First-principles data

We ran r2SCAN on Pt12CoNi2 (space group #87) and found that its magnetization M is 0.56 μB per atom. We ran HSE06 on SrHOF (space group #186) and found that its lattice constant a is 4.068 angstrom, its unit-cell edge length c is 7.671 angstrom, its ρ is 3.734 g/cc, its mean NN distance is 1.727 angstrom, its shortest center-to-vertex distance in the Sr coordination polyhedron is 2.466 angstrom and its distance from strontium to the furthest atom in its first coordination sphere is 3.166 angstrom. When C10H14MgN4O8 (space group #2) (under 1 GPa pressure) is calculated with rVV10 (remark: doubtful), the reciprocal of the direction-averaged inverse hole effective mass is 7.623 m₀. When PbBi2S4 (space group R-3m) (-1% biaxial strain in the (0001) plane) is calculated with r2SCAN+rVV10, the mean atomic volume is 25.9 Å³/atom. When unstrained PbBi2S4 (Pnma) is measured, the volume is 24.86 Å³/atom (diffraction). We ran r2SCAN on Pt3CuAl2 (space group #156) (same cell size and shape as Ni3CuAl2) and found that its calculated energy gap is 0.00 eV. When SrCo2O3 (space group Cmmm) is calculated with r2SCAN (remark: doubtful), the DOS near EF (about ±0.2 eV) is 0.410 states/eV per atom and the maximum site-projected spin moment is 1.238 μ_B. We ran WC on HfFe4Pt (space group F-43m) (spins up-up-down-down) and found that its calculated energy gap is 0.00 eV. We ran r2SCAN on HgMn6Se7 (space group #119) and found that its ρ is 4.862 g/cc, its mean NN distance is 2.569 angstrom, its lattice constant a is 4.220 angstrom, its unit-cell edge length c is 41.54 angstrom and its ⟨dNN⟩ (Se site, 4-fold coordination) is 2.580 angstrom. We ran r2SCAN on tetragonal yttrium disilicide and found that its mean atomic volume is 19.2 Å³/atom. As measured, YSi2 (P6/mmm) has a volume of 17.71 Å³/atom (diffraction). When Na3Cu3Zn2NiO6 (space group #157) is calculated with PBEsol, the ΔHf is -0.91 eV/atom. We ran r2SCAN+SOC on Hf3Zr3VBi2 (space group P-62m) and found that its calculated energy gap is 0.00 eV. When MnNiSn (space group #194) (same cell size and shape as MnNiGe) is calculated with HSE06, the calculated energy gap is 0.00 eV. When C3HClS3 (space group P21/c) is calculated with GW (G0W0 from HSE06), the calculated energy gap is 4.27 eV. We ran r2SCAN on LaCuSb (space group #194) and found that its ΔHf is -0.93 eV/atom. We ran HSE06 on TaNb2Cr4Mo (space group Pmmm) and found that its mean atomic volume is 14.3 Å³/atom. When Ga2Al2B3P7 (space group #160) is calculated with MACE-MPA-0 (machine-learned potential), the bulk modulus B0 is 100 GPa. We ran LDA on 3R-MoS2 (space group R3m) (+4.5% shear strain between [1-100] and [0001]) (remark: doubtful) and found that its average electron effective mass is 0.58 m₀. Measurements on MoS2 (P63/mmc) find an electron mass of 0.85 m_e (approximate, electron-doped surface layer, density of order 1e13 cm-2, ARPES). We ran PBEsol on Mn2Co4AlGe (space group #166) and found that its c13 is 114.1 GPa, its c33 is 436.3 GPa, its c44 is 94.08 GPa, its maximum site-projected spin moment is 2.777 μ_B, its νH is 0.287 and its polycrystalline longitudinal sound velocity is 6.669 km s⁻¹. We ran PBEsol on Sr2La2NiW2O12 (space group R-3m) (at 10 GPa) and found that its mean atomic volume is 11.6 Å³/atom. We ran r2SCAN on RhAuCd2In2 (space group #123) and found that its DOS near EF (about ±0.4 eV) is 0.443 states/eV per atom. When Ba2PtNiSb2 (space group P-6m2) is calculated with HSEsol, the mean atomic volume is 28.1 Å³/atom. We ran LDA on CrFe2Ru (space group #139) (remark: doubtful: it includes the strain energy of another functional's geometry) and found that its ΔHf is 0.03 eV/atom. When Sc2Co2Al (space group #71) is calculated with LDA, the DOS near EF (about ±0.2 eV) is 0.772 states/eV per atom. When lanthanum oxytelluride (space group #139) is calculated with r2SCAN, the mean atomic volume is 22.4 Å³/atom. When La2O2Te (I4/mmm) is measured, the volume is 22.26 Å³/atom (diffraction).